First-principles data

r2SCAN gives PtPdGeSi (space group P4mm) an elastic constant C13 of 121.2 GPa, an elastic constant C33 of 362.4 GPa, an elastic constant C44 of 72.62 GPa, a Poisson's ratio (Hill average) of 0.322, a longitudinal speed of sound in a polycrystal of 4.714 km/s and a transverse speed of sound in a polycrystal of 2.413 km/s.
PBEsol gives Sc2BiS (space group R-3m) a formation energy of -1.32 eV per atom.
PBEsol gives Au5Sn (space group R32) (remark: doubtful: two programs disagree under PBEsol) a refractive index at 193 nm of 1.588.
MACE-MPA-0 (machine-learned potential) gives Pt3Fe3Mn2 (space group No. 160) a volume of 13.8 Å³ per atom.
HSE06 predicts that Co3MnHf2 (space group No. 166) has a magnetic moment of 0.98 μB per atom.
SG4 predicts that Nb5W4 (space group No. 164) has a density of states within about 0.2 eV of the Fermi level of 0.710 states/eV per atom.
PBEsol gives Na3AsS4 (sodium tetrathioarsenate) (space group No. 31) (remark: doubtful) a hole mass (harmonic mean over directions) of 2.833 m_e.
HSE06 predicts that FeNi5As (space group P4/mmm) has a density of states within about 0.2 eV of the Fermi level of 0.179 states/eV per atom, a spin polarisation near the Fermi level of -4.94 % and a largest spin moment on one atom of 3.571 μB.
revTPSS gives HgTe (mercury(II) telluride) (space group No. 194) (under 4 GPa) a mean Fermi velocity of 3.755 10⁵ m/s.
r2SCAN+rVV10 predicts that Co2VHfB6 (space group No. 12) has a density of states within about 0.4 eV of the Fermi level of 0.283 states/eV per atom.
SevenNet-l3i5 (machine-learned potential) gives Hf3Mn2Ag (space group P4/mmm) a shear modulus (Hill average) of 15.11 GPa, a Young's modulus (Hill average) of 43.84 GPa, an elastic constant C11 of 224.7 GPa, an elastic constant C12 of 125.9 GPa, an elastic constant C13 of 118.3 GPa and an elastic constant C33 of 181.1 GPa.
HSE06 predicts that ordered PdGe0.5Si0.5 (space group No. 4) has a theoretical band gap of 0.00 eV.
r2SCAN+rVV10 predicts that NiCu2 (space group Cmcm) (remark: doubtful: it includes the strain energy of another functional's geometry) has a formation energy of 0.04 eV per atom.
rev-vdW-DF2 gives MoOBr2 (space group C2/m) a volume of 21.5 Å³ per atom.
PBEsol predicts that Rh4Sb4SeS3 (space group No. 146) has a hole mass (harmonic mean over directions) of 0.380 m_e.
rev-vdW-DF2 gives GaN (gallium mononitride) (space group No. 194) a theoretical smallest direct gap of 1.631 eV. Experiment gives GaN (P63mc) a band gap of 3.4 eV (bulk).
MACE-MPA-0 (machine-learned potential) predicts that HgAlN3O6 (space group R3) has a lowest optical phonon at the zone centre (negative if imaginary) of 25.91 cm⁻¹.
LAK predicts that ZrTaCSn (space group No. 156) (P3m1 configuration, 33% heteroatomic pairs) has a density of states within about 0.4 eV of the Fermi level of 0.451 states/eV per atom.
EAM (force field) predicts that Cu5Ni2 (space group No. 15) has a shear modulus (Hill average) of 55.98 GPa, a Young's modulus (Hill average) of 147.7 GPa, a Poisson's ratio (Hill average) of 0.319, a longitudinal speed of sound in a polycrystal of 4.897 km/s, a transverse speed of sound in a polycrystal of 2.525 km/s and an elastic Debye temperature of 370.2 K.
r2SCAN predicts that HfZrSr2O6 (space group No. 12) has a theoretical band gap of 4.36 eV.
MS0 gives Sn2AgSe3 (space group No. 71) (+2% biaxial (001) strain at constant perpendicular cell length) a density of states within about 0.2 eV of the Fermi level of 0.364 states/eV per atom.
HSE06 gives Ge4Sb2S7 (space group No. 166) (uniaxially strained by -1% along [1-100]) a theoretical band gap of 0.55 eV.
OFR2 predicts that RhW2Ti3 (space group No. 139) (I4/mmm configuration, 56% heteroatomic pairs) has a theoretical band gap of 0.00 eV.
EAM (force field) predicts that Ni4PtCo4 (space group No. 139) (uniaxially strained by -1.2% along [100]) has a volume of 11.2 Å³ per atom.
LDA predicts that wurtzite indium monoantimonide (space group No. 186) (remark: doubtful: it includes the strain energy of another functional's geometry) has a formation energy of -0.07 eV per atom. In the lab, InSb (F-43m) shows a formation enthalpy of -34.1 kJ/mol (298 K, tin solution calorimetry).
PBEsol predicts that Cu4YCd (space group No. 216) has a density of states within about 0.2 eV of the Fermi level of 0.452 states/eV per atom, a shear modulus (Hill average) of 53.97 GPa, a Young's modulus (Hill average) of 140.3 GPa, an elastic constant C11 of 175.5 GPa, an elastic constant C12 of 87.81 GPa and an elastic constant C44 of 62.01 GPa.
PBEsol gives Pb2Cu2Ce (space group No. 139) a magnetic moment of 0.17 μB per atom.
PBEsol gives TiPbZnMgO6 (space group No. 146) a volume of 11.2 Å³ per atom.
HSE06 predicts that MoNi3 (space group Pm-3n) has a shear modulus (Hill average) of 66.45 GPa, a Young's modulus (Hill average) of 183.3 GPa, an energy relative to the Pmmn structure of 16.75 meV/atom and a Poisson's ratio (Hill average) of 0.379.
HISS gives RuMo7 (space group No. 229) a density of states within about 0.2 eV of the Fermi level of 0.730 states/eV per atom, a shear modulus (Hill average) of 130.1 GPa, a Young's modulus (Hill average) of 341.8 GPa, an elastic constant C11 of 523.6 GPa, an elastic constant C12 of 196.4 GPa and an elastic constant C44 of 111.6 GPa.
r2SCAN gives Co2Mn4SiGe (space group No. 115) (remark: doubtful) a theoretical band gap of 0.00 eV.
r2SCAN gives NbCsN2 (space group No. 227) an onset of strong absorption (10 per μm) of 2.283 eV, a reflectance at 589 nm of 28.76 %, a refractive index at 589 nm of 3.301, a refractive index at 193 nm of 1.924 and an extinction coefficient at 193 nm of 1.050.